Calculations on tetragonal platinum monoboride (I4/mmm, No. 139) with GGA-PBEsol yield an average volume per atom of 13.5 Å³/atom. Measurements on PtB (P63/mmc) find a volume of 9.91 Å³/atom (diffraction).
With GGA-PBEsol, we obtain for orthorhombic UPO₄Cl (Cmcm, No. 63) a lowest zone-center optical phonon frequency (negative if imaginary) of 41.66 cm⁻¹.
Calculations on orthorhombic Hf₃Nb₆Al₅Hg (Pmc2₁, No. 26) (far pair) with HSE (remark: doubtful: it includes the strain energy of another functional's geometry) yield a pair interaction energy (negative = attractive) of -0.032 eV.
Calculations on L12 Ni3Fe (Pm-3m) with PBEsol+DMFT yield a max. long-lived d moment (PM state) of 2.559 μ_B and a largest unscreened (instantaneous) d-shell local moment of 2.772 μ_B.
With vdW-DF3-opt2, we obtain for a (001)-oriented surface of orthorhombic Hf₂NiC (Cmcm, No. 63) (10.1 Å film) a mean density of states in a window of roughly ±0.2 eV centred on EF of 0.628 states/eV per atom.
Calculations on hexagonal Zr₃Ta₂Ge₃ (P6₃/mcm, No. 193) with optB88-vdW yield a mean density of states in a window of roughly ±0.4 eV centred on EF of 0.606 states/eV per atom.
Calculations on triclinic Co₂NiPd₂Pt₅Cu₆ (P1, No. 1) with r²SCAN (remark: doubtful: the run may have ended in a false, metastable or unconverged electronic or spin state) yield a formation energy from the elements of -0.03 eV per atom.
With PET-MAD-S 1.6 (machine-learned potential), we obtain for tetragonal ordered PbS₀.₈Se₀.₂ (I4/m, No. 87) a G_VRH of 25.88 GPa, an isotropic Young's modulus in the Voigt–Reuss–Hill (VRH) scheme of 67.05 GPa, an elastic constant C11 of 112.6 GPa, an elastic constant C12 of 32.62 GPa, an elastic constant C13 of 18.71 GPa and an elastic constant C33 of 126.5 GPa.
Calculations on triclinic LaAu₃As₂ (P1̄, No. 2) with GGA-PBEsol yield a compression modulus of 80 GPa.
With GGA-PBEsol, we obtain for Y8ZnAl2 (C2/m) a mean density of states in a window of roughly ±0.4 eV centred on EF of 1.060 states/eV per atom, a G_VRH of 23.82 GPa, an isotropic Young's modulus in the Voigt–Reuss–Hill (VRH) scheme of 61.82 GPa, a νH of 0.298, a vL (polycrystal) of 4.195 km s⁻¹ and a polycrystalline transverse sound velocity of 2.251 km s⁻¹.
Calculations on a neutral missing calcium atom (v_{Ca}) (10-fold site) in anti-K2NiF4-type Ca₄Bi₂O (35-atom cell) with HSE (remark: doubtful: the moment doesn't fit the electron count, so bands are partly filled on this k-mesh) yield a theoretical widest band gap in the vicinity of the Fermi level of 1.438 eV, a theoretical occupied-unoccupied gap of 0.000 eV, a M_tot per cell of 0.756 μ_B and a maximum atom-resolved spin moment of 0.089 μ_B.
Calculations on neutral antimony on the arsenic site (Sb_{As}) in monoclinic In₇As₂Sb₅ (C2/m, No. 12) (42-atom cell, from the pure elements) with MACE-MPA-0 (machine-learned potential) yield an energy of formation of 0.09 eV.
Calculations on a (110)-oriented surface of tetragonal MnCo₄ (I4/m, No. 87) (11.6 Å film) with GGA-PBEsol (remark: doubtful) yield an E_surf of 3.30 J m-2.
Calculations on a (010)-oriented surface of monoclinic Sr₃Mg₂Al₄ (C2/m, No. 12) (4.8 Å film) with vdW-DF3-opt1 yield a mean density of states in a window of roughly ±0.2 eV centred on EF of 0.590 states/eV per atom.
With r²SCAN+D3(BJ), we obtain for orthorhombic ScBiO₃ (Pnma, No. 62) a theoretical band gap of 3.39 eV.
With AM05, we obtain for orthorhombic Ca₂YAu₂AgIn₃ (Amm2, No. 38) a theoretical band gap of 0.00 eV.
Calculations on a two-dimensional structure of rhombohedral La₂PbI₂ (R3̄m, No. 166) (1 layer) with rVV10 yield a cleavage energy of 0.26 J m-2.
With r²SCAN, we obtain for Sn substituting for Ge (4-fold site) in Ge2TeS2 (Cc) (1 in 12) an a-axis length of 9.406 Å, a b lattice parameter of 14.88 Å, a unit-cell parameter c of 6.878 Å, a ⟨dNN⟩ (dopant site, 4-fold coordination) of 2.616 Å and a relative change in volume per atom of 1.306 %.
With r²SCAN+rVV10, we obtain for zirconium at the iron position (Zr_{Fe}) in naquite (iron monosilicide) (1 in 32) (remark: doubtful: the moment doesn't fit the electron count, so bands are partly filled on this k-mesh) a theoretical occupied-unoccupied gap of 0.000 eV.
With r²SCAN, we obtain for Cd substituting for Y in rock-salt YN (Fm-3m) (1 in 16) an a-axis length of 4.890 Å, a ⟨dNN⟩ (dopant site, 6-fold coordination) of 2.532 Å and a relative change in volume per atom of -0.383 %.
Calculations on MnVSb2O8 (Cmmm) with SevenNet-l3i5 (machine-learned potential) yield an average volume per atom of 11.7 Å³/atom.
Calculations on the (100) surface of KAuBr3 (C2/m) (5.4 Å film) with GGA-PBEsol yield an electron affinity of 4.72 eV.
With r²SCAN, we obtain for trigonal GaAl₃N₃As (P3m1, No. 156) a mean density of states in a window of roughly ±0.2 eV centred on EF of 0.085 states/eV per atom.
Calculations on a slab cut parallel to the (101̄0) plane of GdPt₂In (about 8 Å thick, with Y for the outermost Gd) with GGA-PBEsol yield a magnetic moment of 0.88 μB/atom.